Calculated properties

Compound  Space group  Case  Method  Remark  Result  experiment
HfZr5N6  C2/m  -  PBEsol  -  electronic density of states near the Fermi level (within about 0.4 eV) 0.309 states/eV per atom  -
Ti2SrBaO6  P4/mmm, No. 123  -  PBE  -  computed bandgap 1.78 eV  Ba0.5Sr0.5TiO3 (alloy, Pm-3m): optical gap 3.05 eV (film, spin-coated at 5500 rpm on Si, annealed at 850 C, Tauc plot from reflectance)
alpha′-Ga2S3  Cc, No. 9  -  HSE06@PBE  -  computed bandgap 2.60 eV  band gap 3.2 eV
Ti4HfS3Se7  P3m1, No. 156  -  PBE  -  electronic density of states near the Fermi level (within about 0.4 eV) 0.258 states/eV per atom  -
WTi3Si8  Pm, No. 6  Al_Si defect (next to 4 Si and 4 Ti), 1 of 32 replaced  PBE  -  lattice parameter along the a axis 3.552 Å; lattice parameter b 7.159 Å; unit cell dimension c 6.992 Å; average distance from the impurity site to the 8 nearest atoms 2.627 Å; relative change in mean atomic volume 0.219 %  -
LiBC  P63/mmc, No. 194  (11-20) face, 8.2 Å thick  LDA  -  E_vac − E_CBM 3.68 eV  -
AlGa3B2P6  Cm, No. 8  neutral V_Ga defect (site 1 of 2), supercell of 36 atoms  PBE+D3(BJ)  doubtful  total spin magnetic moment of the cell 0.000 μ_B; maximum spin magnetic moment on a single atom 0.000 μ_B  -
β-Ge3N4  -  (0001) face, 4.6 Å thick  PBE0@PBE  -  computed bandgap 2.27 eV  -
Sn2GeSe6  R-3, No. 148  two-dimensional crystal, 2-layer stack  HSE06  -  ionization potential 6.31 eV  -
Nb2AsP  Imm2, No. 44  -  WC+SOC  -  computed bandgap 0.00 eV  -
ZrGeO4  I41/a  (001) surface, 5.3 Å film  PBEsol  -  ionization potential 7.42 eV  -
Ge7C  P3m1, No. 156  neutral V_Ge defect (site 3 of 7), 32-atom cell, C-rich growth conditions  PBEsol  doubtful  E_form 1.81 eV  -
SnPbSTe  R3m, No. 160  (11-20) face, 4.3 Å thick  PBEsol  -  E_vac − E_CBM 3.51 eV  -
4H-ZnS  -  neutral V_Zn defect (site 1 of 2), supercell of 32 atoms  PBE  doubtful: the moment doesn't fit the electron count, so bands are partly filled on this k-mesh  total spin magnetic moment of the cell 0.732 μ_B; maximum spin magnetic moment on a single atom 0.088 μ_B  -
PdTe2  -  (10-10) surface slab, thickness of about 10 Å, with substitution of the outermost Te by Se  LDA  -  electronic density of states near the Fermi level (within about 0.2 eV) 0.406 states/eV per atom  -
AlIn2Sb3  I-4m2, No. 119  (100) face, 9.2 Å thick  PBE  -  computed bandgap 0.80 eV  -
AlNa3P2  C2/c, No. 15  neutral V_Al defect, supercell of 24 atoms  optB86b-vdW  -  total spin magnetic moment of the cell 2.998 μ_B; maximum spin magnetic moment on a single atom 0.260 μ_B  -
In2SeS  Cm  sheet, 1 layer  HSE06@PBE  doubtful  ionization potential 6.60 eV  -
Sc3Al2N5  C2/m  neutral Al-on-Sc antisite (site 1 of 2), 30-atom cell  LDA  -  computed widest DOS gap near the Fermi level E_F 0.583 eV; computed E_gap (HOMO-LUMO) 0.583 eV  -
SnGe2  P3m1, No. 156  -  r2SCAN  -  lattice parameter along the a axis 4.233 Å; unit cell dimension c 10.37 Å  -
WMoTe4  C2/m, No. 12  two-dimensional crystal, 1L  r²SCAN+rVV10  -  cleaving energy 0.37 J/m^2  -
Ru2Si  Pnma, No. 62  (100) face, 5.2 Å thick  PBEsol  -  work function Φ 4.48 eV  -
beta-H2CdO2  -  neutral V_Cd defect, supercell of 30 atoms  PBE+D3  -  computed widest DOS gap near the Fermi level E_F 1.959 eV; computed E_gap (HOMO-LUMO) 0.000 eV  H2CdO2 (P-3m1): band gap 4.45 eV (nanostructure, 40 nm, optical absorption)
wurtzite GaP  -  (10-10) face, 13.4 Å thick  HSE06@PBE  -  computed min. direct gap 2.277 eV  GaP (wurtzite, P63mc): band gap 2.13 eV (nanostructure, 4 K)